Computed values

Within BEEF-vdW, Zr3IrRh2Zn3 (space group P-62m) is found to have a volume of 17.2 Å^3/atom. Within PBEsol, CaTaO3 (space group R3c) is found to have a volume of 12.3 Å^3/atom. ZrGaSe (space group P4/nmm) was studied in PET-OMat-S (machine-learned potential), where its volume equals 19.5 Å^3/atom. Bi2OS2 (space group P4/nmm) was studied in rVV10, where its volume equals 22.8 Å^3/atom. Mg2Zn3Al (space group R-3m) was studied in HSE06, where its volume equals 17.3 Å^3/atom. Within r2SCAN, spinel Ni2GeO4 (biaxial ε_∥ = +2%, (001) plane) is found to have a volume of 10.1 Å^3/atom. Ca3NBi (space group P63/mmc) was studied in LDA, where its volume equals 23.4 Å^3/atom. As measured, Ca3NBi (Pm-3m) has a volume of 23.36 Å³/atom (diffraction). CuAu-ordered CuInS2 (space group P-4m2) was studied in PET-MAD-S 1.6+D3(BJ) (machine-learned potential), where its volume equals 20.9 Å^3/atom. As measured, CuInS2 (I-42d) has a volume of 21.20 Å³/atom (diffraction). Within HSE06, Ca3N2 (space group P-3m1) is found to have a volume of 17.2 Å^3/atom. Mg2Sc2Cu (space group I4/mmm) (uniaxial strain ∥ [100]: -0.5%) was studied in r2SCAN, where its volume equals 20.7 Å^3/atom. BaSrY4O8 (space group F-43m) was studied in SevenNet-l3i5 (machine-learned potential), where its volume equals 17.7 Å^3/atom. AuInPd2 (space group P4/mmm) was studied in vdW-DF2, where its volume equals 19.3 Å^3/atom. Within r2SCAN, RhSbO4 (space group Cmmm) is found to have a volume of 11.1 Å^3/atom. Within PBEsol, KTlPbI4 (space group Cm) is found to have a volume of 41.6 Å^3/atom. Within optB88-vdW, beta-Sn (space group I41/amd) (+1.6% biaxial strain in the (100) plane) is found to have a volume of 28.6 Å^3/atom. Experimentally, unstrained Sn (I41/amd) has a volume of 27.06 Å³/atom (298 K, diffraction). AuCu3Zn4 (space group P4/mmm) was studied in r2SCAN+SOC, where its volume equals 13.3 Å^3/atom. Within MACE-MPA-0 (machine-learned potential), Cr2P2O7 (space group C2/m) (remark: not the ground state) is found to have a volume of 12.1 Å^3/atom. When Cr2P2O7 (C2/c) is measured, the volume is 11.83 Å³/atom (140 K, diffraction). NiB (space group Cmcm) (-1.5% uniaxial strain along [010]) was studied in r2SCAN, where its volume equals 7.9 Å^3/atom. In the lab, unstrained NiB (Cmcm) shows a volume of 8.02 Å³/atom (diffraction). Within r2SCAN, TaWB2 (space group C2) is found to have a volume of 10.8 Å^3/atom. PdCu4 (space group I4/m) was studied in MEAM (force field), where its volume equals 12.0 Å^3/atom. Experimentally, PdCu4 (P42/m) has a volume of 12.44 Å³/atom (diffraction). zinc blende BeS (space group F-43m) was studied in PBEsol, where its volume equals 14.1 Å^3/atom. NbCdGa2 (space group P4/mmm) was studied in PET-OMat-S (machine-learned potential), where its volume equals 17.6 Å^3/atom. Ga2In2As3Sb (space group Fmm2) was studied in HSE06, where its volume equals 27.1 Å^3/atom. Pd2CuZn5 (space group I4/mmm) was studied in SG4, where its volume equals 13.4 Å^3/atom.